DFT results

[G0W0@r²SCAN] kotoite (trimagnesium diborate): calculated lowest direct energy gap at the G0W0 level including spin–orbit interaction = 9.30 eV, calculated G0W0+SOC direct–fundamental gap difference = 0.36 eV
[PET-MAD, on structures that it relaxed and DFT didn't] perovskite YTiO3, (100)-oriented surface (remark: on (100)): dissociative adsorption barrier of gas-phase H2 (MLIP, on MLIP-relaxed structures) = 0.00 eV
[HSE06] In2HfO5 (Cmcm): calculated energy band gap = 4.0 eV
[r²SCAN+rVV10] calcium hexafluoroarsenate (Ca(AsF6)2) (P-4m2, No. 115), (001)-oriented surface: semi-local DFT electron affinity (EA) = 4.38 eV, semilocal IP = 10.95 eV
[the study of a defect (r²SCAN+rVV10, against HSE06's band edges)] As2 Bi4 S3 (P-3m1, No. 164), carbon at an interstitial site: defect formation energy at mid-gap under the most favorable growth conditions = 1.80 eV, interstitial formation energy at mid-gap (elemental reference) = 1.80 eV
[r²SCAN] La3 Sb1 Se2 (Immm, No. 71): magnetic moment per atom = 0.0 Bohr magnetons per atom
[r²SCAN] Hf3Zr2Si4 (P41212), (102) surface: electron work function = 3.9 eV
[HSEsol] Ag8In8NTe15 (C2): volume per atom = 31 A^3/atom
[r²SCAN] BTON (BaTaO2N) (P4/mmm, No. 123), (201)-oriented surface: surface energy γ = 1.0 J m-2
[r²SCAN] Ir1 Ti1 Zr1 (Imma, No. 74): G = 83 GPa, Young's modulus E = 216 GPa
[PBEsol] gamma-Nb4N3, (100)-oriented surface: surface energy γ = 1.9 J m-2
[r²SCAN] antimony dioxide (SbO2) (Pnna, No. 52): calculated lowest direct bandgap = 2.64 eV [expt.: SbO2 (Pna21): band gap 3.26 eV (powder, UV-vis absorption at room temperature)]
[r²SCAN+rVV10] Ca3 Mo1 O6 (R-3, No. 148): crystallographic density D_x = 3.79 g/cm³, energy above the convex hull of competing phases = 5 meV/atom, cohesion energy = 5.96 eV/atom
[r²SCAN] magnesium scandium selenide spinel: formation enthalpy = -1.8 eV/atom
[HSE06] La1 Sn1 Zn1 (P63/mmc, No. 194): calculated energy band gap = 0.0 eV
[r²SCAN] Cu6ZnAl3 (P21/m): calculated energy band gap = 0.0 eV
[r²SCAN+rVV10] cerium diantimonide (CeSb2) (Cmce, No. 64): formation enthalpy = -0.9 eV/atom
[r²SCAN+U+rVV10] Sr2CuTeO6 (I4/m): bulk modulus K = 140 GPa
[r²SCAN] LiGdTe2 (P3m1), (01-13) surface: surface energy γ = 0.3 J m-2
[r²SCAN] spinel ZnGa2O4 (Fd-3m), (310) surface (remark: may be polar): surface energy γ = 1.6 J m-2
[r²SCAN+rVV10] LiTlHPO3 (C2): G = 11 GPa, Young's modulus E = 30 GPa
[r²SCAN] Zr4Zn2N (Fd-3m), neutral N vacancy: change in total cell magnetization due to one vacancy = 0.00 Bohr magnetons
[r²SCAN] CoNi3Si4 (Pm): formation enthalpy = -0.5 eV/atom
[r²SCAN] O1 Sr3 Te2 (C2/c, No. 15): crystallographic density D_x = 4.60 g/cm³, energy above the convex hull of competing phases = 45 meV/atom, cohesion energy = 4.44 eV/atom